Computed values

AgAuCl4 (C2/c) by HSE06+D3(BJ) (remark: without LO-TO splitting) -> top zone-centre optical mode 366 1/cm
rock-salt YN, uniaxially strained by +3% along [001], zero transverse strain by TM -> E(ε) − E(0) 12.00 meV per atom, uniaxial tensile stress (negative in compression) 8.541 GPa
ordered AlSe0.25S0.75 (Cm) by rVV10 -> hole effective mass (harmonic mean over directions) 0.517 m0, G_VRH 18.45 GPa, Hill-averaged Young's modulus 46.87 GPa, Hill-averaged Poisson ratio 0.270
IrCu2Al (F-43m) by WC -> DOS within ~0.2 eV of EF 0.348 states/eV per atom, average Fermi velocity 7.330 10⁵ m/s
ordered Si0.4375Ge0.5625 (P3m1), uniaxially strained by +2.4% along [0001], zero transverse strain by LDA (remark: doubtful: the gap is so narrow that the bands may be crossed or inverted) -> computed direct band gap 0.460 eV
SbSI (C2/m) by rVV10 -> lowest zone-center optical phonon frequency (negative if imaginary) 29.82 1/cm
K2TeO4 (I4/mmm) by PBEsol -> hole effective mass (harmonic mean over directions) 2.095 m0, G_VRH 41.88 GPa, Hill-averaged Young's modulus 104.8 GPa, elastic stiffness constant C11 206.8 GPa, elastic stiffness constant C12 21.57 GPa
PbTe (P6_3/mmc), +2.4% (11-20) biaxial strain by GFN1-xTB (tight binding) -> average volume per atom 30 Å³ per atom; vs observed: unstrained PbTe (Fm-3m): volume 33.61 Å³/atom (298 K, diffraction)
ordered Zn0.5Cd0.5S0.25Se0.5Te0.25 (Amm2) by WC (remark: doubtful: it includes the strain energy of another functional's geometry) -> ΔEf -0.5 eV atom⁻¹
SrScCuTe3 (Cmcm) by r2SCAN -> hole effective mass (harmonic mean over directions) 0.307 m0, G_VRH 19.06 GPa, Hill-averaged Young's modulus 49.93 GPa, Hill-averaged Poisson ratio 0.310, speed of sound (longitudinal, polycrystalline) 3.485 km s⁻¹
V3Si5Ge (C2) by MACE-MPA-0 (machine-learned potential) -> G_VRH 139.7 GPa, Hill-averaged Young's modulus 343.1 GPa, maximum zone-centre vibrational frequency of the computational cell 396.1 1/cm, E_mix (ref. VGe2 and VSi2, both P6222) 14.47 meV per atom, Hill-averaged Poisson ratio 0.228, speed of sound (longitudinal, polycrystalline) 8.715 km s⁻¹
MgAu5As (P4/mmm) by PBEsol (remark: without LO-TO splitting) -> top zone-centre optical mode 230 1/cm
AgCuSb (F-43m) by WC -> DOS within ~0.4 eV of EF 0.372 states/eV per atom
YCuNiGe2 (I-4m2) by HSE06 -> DOS within ~0.2 eV of EF 0.287 states/eV per atom
Pb2GeO4 (P1) by HSE06 -> computed bandgap 2.7 eV
BaAg2As2 (P4/mmm) by PBEsol+SOC -> computed bandgap 0.0 eV
ZrPdAg (P4/nmm) by SCAN+rVV10 -> average volume per atom 18 Å³ per atom
ordered Ge0.8Sn0.2S0.2Se0.8 (R3m), ε_[1-100] = +2.25%, uniaxial by r2SCAN+rVV10 -> average volume per atom 23 Å³ per atom
Ta2Pb (I4/mmm) by vdW-DF3-opt1 -> ΔEf 0.3 eV atom⁻¹
Ag2HgGeSe3Te (Cm), under 3 GPa by HSE12 -> average volume per atom 26 Å³ per atom
GaScInN3 (Imm2) by mBEEF -> CBM effective mass 0.16 m0
ordered HgSe0.5S0.25Te0.25 (Pm) by HSE06 -> average volume per atom 30 Å³ per atom
BaSr2O3 (Cmcm) by r2SCAN -> ΔEf -2.8 eV atom⁻¹
LiAg3 (Pm-3m), constrained to the PtAg3 lattice by HSE06 -> lowest zone-center optical phonon frequency (negative if imaginary) 104.0 1/cm